SnGe5Se2Te4 (space group Cm), +2% uniaxial strain along [001]
functional: DFT-PBE
V/N: 28 A^3/atom

half-Heusler NiHfSi, +2.25% uniaxial strain along [001], other dimensions held
functional: DFT-PBEsol
softest optical mode frequency at q = 0 (negative if unstable): 235.0 1/cm

TaZr$_{2}$HfSi$_{4}$ (space group Pmmm), at 1.5 GPa
functional: DFT-PBE
mean density of states in a window of roughly ±0.2 eV centred on E$_{F}$: 0.490 states/eV per atom

2H-GaP, +1% uniaxial strain along [11-20]
functional: DFT-PBEsol
remark: without LO-TO splitting
highest Γ-point phonon frequency: 365 1/cm
experiment: unstrained GaP (zincblende, F-43m): highest zone-centre phonon = 365 cm⁻¹ (quoted experimental phonon frequency)

Ag$_{3}$AsO$_{4}$ (space group P-43n), on the lattice of Ag3PO4
functional: DFT-PBEsol
remark: without LO-TO splitting
highest Γ-point phonon frequency: 756 1/cm

MoVCsO$_{6}$ (space group Imma)
functional: PBE+U
ΔE$_{f}$: -2.2 eV per atom

Hf2Zr3Ti3Si8 (space group Pmm2), at 6 GPa
functional: DFT-r2SCAN
longest Hf bond length in the first coordination shell: 3.230 Å
relative volume variation: -4.620 %

CaF$_{2}$ (space group Fm-3m)
functional: revPBE
directionally averaged hole effective mass (harmonic mean): 2.157 m_e

AlGa$_{2}$LuO$_{6}$ (space group Cm)
functional: DFT-PBE
V/N: 12 A^3/atom

Sc$_{2}$Si$_{2}$O$_{7}$ (space group P2$_{1}$/m), on the lattice of Y2Si2O7
functional: r²SCAN+D3(BJ)
computed VBM–CBM gap: 4.6 eV

Ga$_{2}$InSbAs$_{2}$ (space group P3m1)
functional: r²SCANh
computed lowest direct bandgap: 0.227 eV

WMoN2 (space group Pmm2), +1.5% biaxial strain in the (010) plane
functional: DFT-PBE
electronic density of states at the Fermi level N(E$_{F}$): 0.558 states/eV per atom
mean magnitude of the group velocity on the Fermi surface: 5.049 10⁵ m/s
strain energy per atom: 8.646 meV atom⁻¹
half-trace of the in-plane stress tensor (compression negative): 8.997 GPa

ReHfBa$_{2}$O$_{6}$ (space group P4/mmm), +3.38% shear strain between [110] and [001]
functional: DFT-PBEsol
mean density of states in a window of roughly ±0.2 eV centred on E$_{F}$: 0.264 states/eV per atom

spinel Cr$_{2}$CdS$_{4}$ (space group Fd-3m)
functional: DFT-PBEsol
largest local magnetic moment (spin contribution): 2.915 μB
experiment: ordered moment = 3 μB (normal cubic spinel, single crystal, for Cr, 2 K, SQUID magnetometry)

ordered Zn$_{0.25}$Cd$_{0.75}$Se (space group P-43m)
functional: DFT-r2SCAN
K$_{0}$: 55 GPa

NiPdGe$_{2}$ (space group Pmn2$_{1}$), -1.2% biaxial strain in the (001) plane
functional: DFT-PBEsol
V/N: 14 A^3/atom